Computed values

Q: What does r2SCAN give for CuTlAs (#129)?
A: The root-mean-square Fermi velocity is 6.91 10⁵ m/s, the plasma frequency along a is 5.52 eV, the plasma frequency along b is 5.52 eV and the plasma frequency along c is 2.66 eV.

Task: estimate the r2SCAN+U result for double perovskite Ba2NiMoO6 (temperature: 300, grain: 20).
Answer: share of the heat-carrying phonons' scattering that is by four-phonon collisions at 300 K by the Boltzmann equation in r2SCAN+U 7.4 % and free path beyond which half of the heat is carried at 300 K by the Boltzmann equation in r2SCAN+U 32.0 nm

Q: What does r2SCAN give for Mn2AlCr3S8 (R-3m)?
A: The energy of formation is -1.14 eV/atom.

Q: What does r2SCAN give for antiperovskite tetracobalt nitride?
A: The net moment is 1.37 μB/atom.

Q: What does HSE06, intrinsic part, bands filled at 300 K give for IrPtB (#43)?
A: The spin Hall conductivity in HSE06 is 453 ħ/e S/cm and the spin Hall conductivity in HSE06 with the spin along its own flow is 433 ħ/e S/cm.

Task: estimate the PBEsol result for the (101) facet of Hf2Pd3P3 (#62).
Answer: work function 4.66 eV

Task: estimate the r2SCAN result for Cr2TeO6 (#136).
Answer: largest atomic moment 2.36 μB, magnetisation 0.00 T and lead of parallel spins over the best other order -37 meV per magnetic atom
When Cr2TeO6 (P42/mnm) is measured, the ordered moment is 2.5 μB (tetragonal, for Cr, neutron diffraction).

Q: What does Boltzmann equation in r2SCAN give for Ti(CO3)2 (Pa-3) (temperature: 300)?
A: The mean lattice thermal conductivity in r2SCAN at 300 K is 1.4 W/(m K), the lattice thermal conductivity in its worst direction at 300 K by the Boltzmann equation in r2SCAN is 1.40 W/(m K), the ratio of the best direction's lattice thermal conductivity to the worst's at 300 K by the Boltzmann equation in r2SCAN is 1.00, the mean width of the phonons, as a share of their frequency, at 300 K by the Boltzmann equation in r2SCAN is 6.20 % and the share of the lattice thermal conductivity that is tunnelling between modes at 300 K by the Boltzmann equation in r2SCAN is 44.00 %.

Task: estimate the r2SCAN result for HfTaB4 (#191).
Answer: density 11.78 g/cm³, energy above competing phases 21 meV/atom, cohesive energy 7.40 eV/atom and states at Fermi level 0.20 per eV per atom

Task: estimate the r2SCAN result for the (11-20) facet of Ag6BiF12 (#148).
Answer: work function 6.30 eV

Q: What does HSE06 give for LiScO2 (lithium scandate) (#141)?
A: The calculated least direct gap is 5.78 eV.

Q: What does r2SCAN give for Gd2S3-type yttrium oxide (#62)?
A: The calculated band gap is 3.30 eV.
When Y2O3 (bixbyite, Ia-3) is measured, the band gap is 5.5 eV.

Q: What does optB86b-vdW give for Ac2C2I (#15)?
A: The volume is 25.7 Å³/atom.

Task: estimate the r2SCAN result for Na6SnBr8 (#225).
Answer: strongest infrared line 135 cm⁻¹, strength of the strongest infrared line 1209 km/mol per formula unit, strength per volume of all the infrared lines 3.93 km/mol per Å³, share of the strongest infrared line in the strength of all 72 % and highest vibration at Γ, without the longitudinal shift 195 cm⁻¹

Task: estimate the r2SCAN result for Al4SiO8 (C2/m).
Answer: lattice thermal conductivity in its best direction at 600 K by the Boltzmann equation in r2SCAN 18.19 W/(m K)

Q: What does r2SCAN give for Ti4InC2 (Cmcm)?
A: The energy of formation is -0.65 eV/atom.

Q: What does Boltzmann transport with scattering in proportion to the density of states (r2SCAN's bands fitted to HSE06's, with spin-orbit coupling) give for chalcopyrite cadmium silicon arsenide (temperature: 600, bands: hse06, doping: 20)?
A: The Seebeck coefficient with 10²⁰ electrons per cm³ at 600 K, with scattering in proportion to the density of states is -56 μV/K and the Seebeck coefficient with 10²⁰ holes per cm³ at 600 K, with scattering in proportion to the density of states is 56 μV/K.

Q: What does r2SCAN+rVV10 give for CaMgS2 (#166)?
A: The energy of formation is -2.06 eV/atom.

Task: estimate the r2SCAN result for Y3CoO6 (Cmc21).
Answer: largest longitudinal piezoelectric strain coefficient 2.8 pC/N, largest longitudinal piezoelectric stress coefficient 0.27 C/m², largest transverse coefficient e31,f of a clamped film 0.46 C/m², hydrostatic piezoelectric coefficient 1.9 pC/N, least principal strain coefficient in a field along the polar axis -0.6 pC/N and largest piezoelectric shear coefficient 7.5 pC/N

Task: estimate the r2SCAN result for Gd3Ni6Si2 (#229).
Answer: largest atomic moment 7.07 μB, magnetisation 0.00 T, size of the spin polarisation at Fermi level 0.00 % and lead of parallel spins over the best other order -13 meV per magnetic atom

Task: estimate the r2SCAN result for NaVO2F2 (P2/c) (temperature: 300).
Answer: lattice thermal conductivity along c at 300 K by the Boltzmann equation in r2SCAN 2.77 W/(m K) and rise in the lattice thermal conductivity in r2SCAN at 300 K with one isotope of each element 0.11 %

Q: What does r2SCAN+U, with HSE06's ε∞ give for Fe9O10 (P-1)?
A: The highest vibration at Γ, with the longitudinal shift is 596 cm⁻¹ and the largest principal refractive index is 2.53.

Q: What does r2SCAN+rVV10 give for HgPb2Bi2 (#139)?
A: The volume is 36.5 Å³/atom.

Q: What does r2SCAN give for CuSbS (#31)?
A: The density is 6.12 g/cm³, the energy above competing phases is 105 meV/atom, the cohesive energy is 3.27 eV/atom and the states at Fermi level is 0.35 per eV per atom.

Task: estimate the r2SCAN, for the best-conducting or the mean polarisation result for Y2Fe2Si2B (#12) (remark: above a zero of ε1 at 0.39 eV that is too damped to count).
Answer: energy of the lowest plasmon for the best-conducting or the mean polarisation 16.74 eV

Q: What does phonons alone in r2SCAN, at 300 K give for Ho4Rh7Ge6 (Im-3m)?
A: The mean free path of electrons at 300 K in r2SCAN is 5.0 nm.

Task: estimate the strained cells' levels (r2SCAN, without spin-orbit coupling) result for Cu2Al2TeSe3 (#5).
Answer: electrons' deformation potential 4.8 eV

Q: What does r2SCAN give for the (010) surface of RbLuZnSe3 (Cmcm)?
A: The surface energy is 0.26 J/m2.

Task: estimate the r2SCAN+rVV10 result for the (302) surface of KBaPSe4 (Pnma) (remark: perhaps lowered by a distortion).
Answer: surface energy 0.30 J/m2

Task: estimate the r2SCAN+rVV10 result for MgHgSi2P4 (#82).
Answer: volume 20.8 Å³/atom

Q: What does an optimally tuned hybrid (PBE-based, with a spin-orbit correction) give for Cs4Re6S13 (#15)?
A: The calculated excess of the least direct gap over the band gap, by the optimally tuned hybrid is 0.00 eV.

Q: What does r2SCAN give for distorted inverse trirutile Mn2TeO6 (remark: the magnetic order is undecided)?
A: The net moment is 0.00 μB/atom.